Calculated properties

FeAuNi intermetallic in I4mm was studied in DFT-PBEsol, where its bulk modulus equals 189 GPa.
LuSc2InGaN5 in Imm2 was studied in DFT (r2SCAN), where its volume equals 12 Å³ per atom.
GaAsSSe$_{3}$ in P1 was studied in AM05, where its calculated band gap equals 1.0 eV.
Within DFT (LDA), SnMo$_{4}$S$_{3}$Se$_{7}$ in P3m1 is found to have a volume of 20 Å³ per atom.
Ag$_{2}$ZnGeSe$_{2}$Te$_{2}$ in C2 was studied in GW (G₀W₀@r²SCAN), where its calculated smallest direct gap equals 0.341 eV.
CsSrCO$_{3}$F in P$\bar{6}$m2 (+1.5% biaxial strain in the (11-20) plane) was studied in DFT (r2SCAN), where its strain normal to the (11-20) plane equals -1.038 %.
Within DFT (LDA), LaAuGa$_{6}$ intermetallic in P4/mmm (+2% biaxial strain in the (100) plane) is found to have a density of states within about 0.2 eV of the Fermi level of 0.271 states/eV per atom.
BaPt$_{3}$ intermetallic in R$\bar{3}$m (-4.5% uniaxial strain along [11-20]) was studied in BEEF-vdW, where its density of states within about 0.2 eV of the Fermi level equals 0.606 states/eV per atom, its mean Fermi velocity equals 5.122 10⁵ m/s, its energy relative to the unstrained cell equals 29.79 meV/atom and its uniaxial stress, positive in tension equals -8.303 GPa.
Within DFT (r2SCAN), gallium niobium oxide (GaNbO$_{4}$) in F$\bar{4}$3m is found to have a lowest optical phonon at the zone centre (negative if imaginary) of 11.44 cm⁻¹, a mean electronic relative permittivity of 2.351, a long-wavelength refractive index (mean over directions) of 1.533 and a birefringence (extraordinary less ordinary index) of 0.000.
yttrium iridium boride (Y$_{2}$Ir$_{6}$B) in Fm$\bar{3}$m was studied in DFT-PBEsol, where its density of states within about 0.2 eV of the Fermi level equals 0.452 states/eV per atom, its shear modulus (Hill average) equals 126.8 GPa, its Young's modulus (Hill average) equals 324.6 GPa, its elastic constant C11 equals 397.6 GPa, its elastic constant C12 equals 170.5 GPa and its elastic constant C44 equals 136.5 GPa.
HfWPt$_{4}$ intermetallic in Pmmm was studied in DFT (r2SCAN), where its formation energy equals -0.7 eV per atom.
Sc4Te7Se in P1 was studied in DFT (r2SCAN), where its calculated band gap equals 0.0 eV.
BaRu$_{2}$Sn$_{2}$ intermetallic in I4/mmm was studied in DFT (r2SCAN), where its volume equals 24 Å³ per atom.
Ge$_{5}$Si$_{3}$ in R3m was studied in PET-OMAD-S (machine-learned potential), where its volume equals 22 Å³ per atom.
Y$_{2}$RuZn$_{2}$ intermetallic in I4/mmm was studied in DFT-PBEsol, where its bulk modulus equals 84 GPa.
Within HSE06+D3, XeF2 in I4/mmm (at 6 GPa) is found to have a lattice constant a of 3.892 Å, a lattice constant c of 6.874 Å, a density of 5.399 g/cm³, a mean distance to the nearest neighbour of 1.990 Å, a shortest distance from F to its first shell of neighbours of 1.990 Å and a longest distance from F to its first shell of neighbours of 1.990 Å. As measured, XeF2 (body-centered tetragonal, I4/mmm) at ambient pressure has a = 4.32, c = 6.99 Å. As measured, XeF2 (tetragonal, I4/mmm) at ambient pressure has a density of 4.32 g/cm³ (single crystal, from unit cell, X-ray and neutron diffraction).
Within DFT (LDA), magnesium cadmium tin antimonide (MgCdSn$_{2}$Sb$_{4}$) in I$\bar{4}$ is found to have a volume of 33 Å³ per atom.
Within DFT (r2SCAN), Ni$_{2}$CuAuSn$_{8}$ intermetallic in I4/mmm is found to have a density of states within about 0.4 eV of the Fermi level of 0.400 states/eV per atom, a highest zone-centre vibration of the computed cell of 168.4 cm⁻¹ and an energy of mixing from NiCuSn4 and NiAuSn4 in the P4/mmm structure of 3.227 meV/atom.
Within PET-OMAD-S (machine-learned potential), rubidium beryllium phosphide (RbBeP) in P6$_{3}$/mmc is found to have a volume of 22 Å³ per atom.
Within DFT-PBEsol, magnesium palladium aluminum germanide (Mg$_{3}$PdAl$_{3}$Ge$_{2}$) in P$\bar{6}$2m is found to have a formation energy of -0.4 eV per atom.
Within DFT-PBEsol, rhombohedral Al$_{4}$C$_{3}$ (-1.2% uniaxial strain along [11-20]) (remark: without LO-TO splitting) is found to have a highest zone-center phonon frequency of 856 cm⁻¹. As measured, Al4C3 (R-3m) has a highest zone-centre phonon of 864 cm⁻¹ (the highest of six Raman-active modes, at room temperature, by Raman spectroscopy, on a powder).
OsPt$_{5}$ intermetallic in Cmmm was studied in MACE-MPA-0 (machine-learned potential), where its lowest optical phonon at the zone centre (negative if imaginary) equals 94.82 cm⁻¹.
Within HISS, chalcopyrite MgGeP$_{2}$ (+2.4% uniaxial strain along [001]) is found to have a calculated smallest direct gap of 2.565 eV. In experiments on unstrained MgGeP2 (sphalerite, F-43m), the band gap is 2.0 eV.
Within DFT-PBEsol, PbGeSnSSe2 in Amm2 is found to have a formation energy of -0.4 eV per atom.